{"formula": "CsCl-type RuSi", "sg": "Pm-3m", "xc": "PBEsol", "polycrystalline P-wave velocity [km s⁻¹]": 7.099, "speed of sound (shear waves, polycrystal) [km s⁻¹]": 3.703, "θ_D from elastic constants [K]": 534.0}
{"formula": "SrPt2", "sg": "Fd-3m", "case": "on the lattice of BaPt2", "xc": "PET-MAD-S 1.6 (machine-learned potential)", "polycrystalline P-wave velocity [km s⁻¹]": 3.578, "speed of sound (shear waves, polycrystal) [km s⁻¹]": 2.025, "θ_D from elastic constants [K]": 241.9}
{"formula": "cuprite (copper(I) oxide)", "xc": "PBE", "remark": "doubtful", "polycrystalline P-wave velocity [km s⁻¹]": 4.420, "speed of sound (shear waves, polycrystal) [km s⁻¹]": 1.109, "θ_D from elastic constants [K]": 159.5, "experiment": "longitudinal speed of sound 4.5 km/s (single crystal), Debye temperature 188 K"}
{"formula": "titanium monocarbide (TiC)", "sg": "Fm3̄m", "case": "at the lattice parameters of TiN", "xc": "PET-OMAD-S (machine-learned potential)", "polycrystalline P-wave velocity [km s⁻¹]": 9.514, "speed of sound (shear waves, polycrystal) [km s⁻¹]": 5.626, "θ_D from elastic constants [K]": 883.0, "experiment": "unstrained TiC (Fm-3m): longitudinal speed of sound 10.09 km/s (ceramic, 96% dense, pulse-echo ultrasonic), transverse speed of sound 6.1 km/s (ceramic, 96% dense, pulse-echo ultrasonic), Debye temperature 845 K (calorimetric)"}
{"formula": "aluminium fluoride (AlF₃)", "sg": "Pm3̄m", "xc": "PET-OMAD-S (machine-learned potential)", "polycrystalline P-wave velocity [km s⁻¹]": 8.750, "speed of sound (shear waves, polycrystal) [km s⁻¹]": 5.030, "θ_D from elastic constants [K]": 730.6}
{"formula": "rocksalt lanthanum monoselenide", "xc": "PET-MAD-S 1.6 (machine-learned potential)", "polycrystalline P-wave velocity [km s⁻¹]": 4.357, "speed of sound (shear waves, polycrystal) [km s⁻¹]": 2.279, "θ_D from elastic constants [K]": 248.8, "experiment": "Debye temperature 231 K (calorimetric, low-temperature specific heat)"}
{"formula": "tin nitride (SnN)", "sg": "Fm3̄m", "xc": "MACE-MPA-0 (machine-learned potential)", "polycrystalline P-wave velocity [km s⁻¹]": 5.594, "speed of sound (shear waves, polycrystal) [km s⁻¹]": 2.808, "θ_D from elastic constants [K]": 382.1}
{"formula": "rocksalt tin(II) sulfide", "sg": "Fm3̄m", "xc": "PBE", "polycrystalline P-wave velocity [km s⁻¹]": 4.387, "speed of sound (shear waves, polycrystal) [km s⁻¹]": 2.500, "θ_D from elastic constants [K]": 283.5, "experiment": "SnS (Pnma): longitudinal speed of sound 3715 m/s (ultrasonic pulse echo), transverse speed of sound 1701 m/s (ultrasonic pulse echo); SnS (orthorhombic, Pnma): Debye temperature 270 K (80 K)"}